Simulation summary

Formula & Space group & System & Functional & Remark & Result & experiment \\
\hline
KAl2(PO4)2(OH)·4H2O & Pba2 & - & r²SCAN and r²SCAN+rVV10 & signs depend on the cell's orientation & electronic contribution to the Pockels coefficient r$_{42}$ -0.36 pm/V; electronic contribution to the Pockels coefficient r$_{51}$ -0.23 pm/V; electronic contribution to the Pockels coefficient r$_{23}$ -0.36 pm/V; electronic contribution to the Pockels coefficient r$_{13}$ -0.23 pm/V; electronic contribution to the Pockels coefficient r$_{33}$ 0.06 pm/V & - \\
Na2ZnGeO4 & Pc & - & DFT-r2SCAN & - & powder SHG coefficient 0.39 pm/V; largest nonlinear optical coefficient d with fundamental and second harmonic polarised in the same direction 0.77 pm/V; Miller coefficient 0.059 pm/V & - \\
Zn$_{3}$GaB$_{6}$PO$_{12}$ & R3m, #160 & - & DFT-r2SCAN & - & refractive index n$_{⊥}$ for polarisation normal to c 1.862; n (E ∥ c) 1.880 & - \\
Th$_{3}$Bi$_{4}$ & I$\bar{4}$3d, #220 & temperature: 600 K & r²SCAN+rVV10 & - & third- to second-order force ratio F$_{3}$/F$_{2}$ in percent at classical thermal displacements 22; percentage contribution of four-phonon processes to the scattering of heat-carrying phonons 10; percentage contribution of tunneling to thermal conductivity 18 & - \\
BaPtP & P213 & - & DFT-r2SCAN & - & average volume per atom 23.6 Å³/atom & - \\
CaRh$_{2}$Ga$_{3}$ & Cmcm, #63 & inner-shell 2p electrons of Ga atoms, reference: gallium, in space group 64 & DFT-r2SCAN & - & core-electron binding energy (CEBE) measured from the Fermi level 1116.15 eV; core-level shift -0.25 eV; initial-state contribution to the core-level shift -0.32 eV; screening correction to the initial-state core-level shift 0.07 eV & - \\
Ba2ZrTiS6 & R-3m & holes & HSE06+SOC & - & maximum PF/τ at 300 K with a Seebeck coefficient of at least 100 μV/K in magnitude 7.8 ×10¹⁰ W/(m K² s) & - \\
GaCrS3 & C2/c & at 300 K & DFT-r2SCAN & - & phonon thermal conductivity along the a axis 6.0 W/mK; b-direction phonon thermal conductivity k$_{ph}$ 6.8 W/mK; lattice thermal conductivity along [001] 9.4 W/mK & - \\
MgHg2Se3 & Imm2 & electrons & HSE06+SOC & - & thermopower at 300 K for a doping level of 1e+18 cm⁻³ -195 uV/K; thermopower at 300 K for a doping level of 1e+19 cm⁻³ -64 uV/K & - \\
Ba$_{2}$MnSe$_{3}$ & Pnma, #62 & - & r²SCAN+rVV10 & - & mean phonon frequency ⟨ω⟩ for Ba atoms 87 cm-1; mean phonon frequency ⟨ω⟩ for Mn atoms 165 cm-1; mean phonon frequency ⟨ω⟩ for Se atoms 124 cm-1 & - \\
LaAgTeS & R$\bar{3}$m, #166 & conduction-band electrons & r²SCAN+SOC & - & thermopower at 300 K for a doping level of 1e+18 cm⁻³ -599 uV/K; thermopower at 300 K for a doping level of 1e+19 cm⁻³ -401 uV/K; thermopower at 300 K for a doping level of 1e+20 cm⁻³ -204 uV/K; thermopower at 300 K for a doping level of 1e+21 cm⁻³ -51 uV/K & - \\
AsTeS$_{2}$ & P1, #1 & - & DFT-r2SCAN & - & RI for light linearly polarised in the direction θ = 87° (from z), φ = 170° (from x) 2.372; RI for light linearly polarised in the direction θ = 4° (from z), φ = 39° (from x) 2.823; RI for light linearly polarised in the direction θ = 87° (from z), φ = −100° (from x) 3.140 & - \\
strontium indium sulfide (SrIn$_{2}$S$_{4}$) & Cccm, #66 & temperature: 300 K & r²SCAN+rVV10 & - & third- to second-order force ratio F$_{3}$/F$_{2}$ in percent at classical thermal displacements 18; percentage contribution of four-phonon processes to the scattering of heat-carrying phonons 7; percentage contribution of tunneling to thermal conductivity 5 & - \\
LiLa2RuO6 & P21/c & - & DFT-r2SCAN & - & √⟨u²⟩ per Cartesian component for Li at 0 K 0.087 angstrom; √⟨u²⟩ per Cartesian component for La at 0 K 0.035 angstrom; √⟨u²⟩ per Cartesian component for Ru at 0 K 0.031 angstrom; √⟨u²⟩ per Cartesian component for O at 0 K 0.058 angstrom & - \\
VO(PO4) & C2/m & - & r²SCAN and r²SCAN+rVV10 & - & ion-clamped dielectric constant 3.98; ε$_{ionic}$ 7.69; refractive index (RI) 2.00; refractive index anisotropy (Δn) 0.432; normal-incidence reflectivity from ε$_{∞}$ 0.111; high-frequency polarizability α$_{∞}$ 9.55 Å³ per formula unit & - \\
Sr2SiO4 & Fddd & at 600 K & DFT-r2SCAN & - & lattice thermal conductivity κ$_{L}$ of an individual 100 nm crystallite along the a axis 1.9 W/mK; intragranular κ$_{lat}$ along the b axis (grain size 100 nm) 2.3 W/mK; phonon thermal conductivity in the c direction inside one 100 nm grain 2.0 W/mK & - \\
Li$_{2}$Ca$_{2}$Si$_{5}$O$_{13}$ & P$\bar{1}$, #2 & - & DFT-r2SCAN & - & ε(0) 7.1 & - \\
Ca(BF4)2 & C2/m & - & r²SCAN+rVV10 & - & average volume per atom 10.5 Å³/atom & Ca(BF4)2 (Pbca): volume = 12.56 Å³/atom (diffraction) \\
Cu2ZnSiSe4 & I-4 & - & DFT-r2SCAN & - & E$_{f}$ -0.49 eV per atom & - \\
hexagonal tungsten bronze iron(III) fluoride & - & - & r²SCAN+U & - & √⟨u²⟩ per Cartesian component for Fe at 298 K 0.081 angstrom; √⟨u²⟩ per Cartesian component for F at 298 K 0.119 angstrom & - \\
pakhomovskyite (Co$_{3}$(PO$_{4}$)$_{2}$·8H$_{2}$O) & - & - & r²SCAN+U+rVV10 & - & energy above the hull (EAH) 0.0 meV atom⁻¹; ρ 2.91 g/cm³ & density = 2.77 g/cm³ (powder, 298 K) \\
magnesium antimonide (Mg$_{3}$Sb$_{2}$) & P$\bar{3}$m1, #164 & - & r²SCAN+rVV10 & - & specific heat c$_{v}$ at 298 K 0.373 kJ/(kg K) & - \\
Ba$_{2}$AgScO$_{4}$ & P4/mmm, #123 & temperature: 300 K & DFT-r2SCAN & - & phonon thermal conductivity along the a axis 3.8 W/mK; b-direction phonon thermal conductivity k$_{ph}$ 3.8 W/mK; lattice thermal conductivity along [001] 2.5 W/mK & - \\
SrBiS$_{2}$F & P4/nmm, #129 & - & HSE06+SOC & - & intrinsic electron or hole concentration at 600 K 1.1e+17 cm⁻³; intrinsic electron or hole concentration at 900 K 1.7e+18 cm⁻³ & - \\